At the r²SCAN level, Ga₂ScLa (P4/mmm) shows a mean atomic volume of 22.4 Å³ per atom.
At the HISS level, Rh₇Co (Fm-3m) (remark: not the ground state) shows a mean atomic volume of 13.4 Å³ per atom.
According to rMS-RPBEl, Fr2SnCl4 (I4/mmm) has a mean atomic volume of 42.8 Å³ per atom.
According to GGA-PBEsol, Rb3K3OS2 (Fmm2) has a mean atomic volume of 28.4 Å³ per atom.
At the r²SCAN+rVV10 level, NiCdC₂O₆ (R-3) shows a mean atomic volume of 10.0 Å³ per atom.
At the HSE level, NaLi2BrI2 (I4/mmm) (at 3 GPa) shows a mean atomic volume of 24.1 Å³ per atom.
According to r²SCAN, KYS2 (P63/mmc) has a mean atomic volume of 25.9 Å³ per atom. In the lab, KYS2 (R-3m) shows a volume of 25.54 Å³/atom (293 K, diffraction).
According to PET-MAD-S 1.6 (machine-learned potential), ZnNiPdCa₂ (Imm2) (at 20 GPa) has a mean atomic volume of 16.3 Å³ per atom.
At the HSE level, Ti4Zn (I4/mmm) (remark: doubtful: it relaxed to a cell whose proportions differ from the given one's by over 8%) shows a mean atomic volume of 16.7 Å³ per atom.
At the GGA-PBEsol level, VW (Fd-3m) shows a mean atomic volume of 14.3 Å³ per atom.
At the EAM (force field) level, PdCu7 (Fm-3m) shows a mean atomic volume of 12.3 Å³ per atom.
At the GGA-PBEsol level, ZnCa₃O₄ (Pm) shows a mean atomic volume of 15.0 Å³ per atom.
According to PET-OMAD-S (machine-learned potential), Al4S4TeSe (Imm2) has a mean atomic volume of 24.5 Å³ per atom.
According to HSE, Sn₂Si₃C₃ (Pm) ((100) plane strained biaxially by +0.5%) has a mean atomic volume of 15.1 Å³ per atom.
At the DFT-LDA level, LuHBrI (P63mc) shows a mean atomic volume of 21.6 Å³ per atom.
At the r²SCAN level, AlGaB₂P₄ (Amm2) ((001) plane strained biaxially by -3%) shows a mean atomic volume of 15.1 Å³ per atom.
At the PET-OMat-S+D3(BJ) (machine-learned potential) level, 3R-MoS₂ (+3% strain applied along the [0001] axis) shows a mean atomic volume of 18.0 Å³ per atom. Experiment gives unstrained MoS2 (R3m) a volume of 17.73 Å³/atom (diffraction).
According to GGA-PBEsol, ZnHgSe₂ (I-42d) (at 4.5 GPa) has a mean atomic volume of 23.7 Å³ per atom.
At the rVV10 level, PbIn₂GeTe₂ (Cm) ((001) plane strained biaxially by +2%) shows a mean atomic volume of 37.3 Å³ per atom.
At the GGA-PBEsol level, NbV2Si6 (C222) shows a mean atomic volume of 13.2 Å³ per atom.
According to GGA-PBEsol, SnPb₆Te₇ (R-3m) has a mean atomic volume of 33.1 Å³ per atom.
According to PET-OMat-S (machine-learned potential), Mg2ZnS3 (P-3m1) has a mean atomic volume of 17.5 Å³ per atom.
At the GGA-PBEsol level, Te₃SeO₈ (C2) (at 4 GPa) shows a mean atomic volume of 13.3 Å³ per atom. When Te3SeO8 (P-1) at ambient pressure is measured, the volume is 14.64 Å³/atom (diffraction).
According to HSE, cubic Hf3N4 (I-43d) (-1.5% uniaxial strain along [110]) has a mean atomic volume of 10.6 Å³ per atom. In experiments on unstrained Hf3N4 (I-43d), the volume is 10.75 Å³/atom (diffraction).
According to rev-vdW-DF2, SiP (R3m) has a mean atomic volume of 20.3 Å³ per atom. As measured, SiP (Cmc21) has a volume of 20.64 Å³/atom (293 K, diffraction).
According to PET-OMat-S (machine-learned potential), AlIn3Se4 (Pm-3m) has a mean atomic volume of 24.9 Å³ per atom.
According to r²SCAN, Hg2Zn3S2Se3 (R3m) has a mean atomic volume of 24.0 Å³ per atom.
According to GFN1-xTB (tight binding), Ga₃PAs₂ (P3m1) (+1% strain applied along the [0001] axis) has a mean atomic volume of 23.6 Å³ per atom.
At the vdW-DF2 level, PtIrRuV (Pmmm) shows a mean atomic volume of 15.3 Å³ per atom.
According to r²SCAN, AlIrTaLi (F-43m) (at 12 GPa) has a mean atomic volume of 13.6 Å³ per atom.
At the MACE-MPA-0 (machine-learned potential) level, KCsPH (P3m1) shows a mean atomic volume of 33.2 Å³ per atom.
According to PBEsol+D3, CaF₂ (Fm-3m) (initial structure: fluorite) has a mean atomic volume of 13.1 Å³ per atom. Experiment gives it a volume of 13.50 Å³/atom (100 K, diffraction).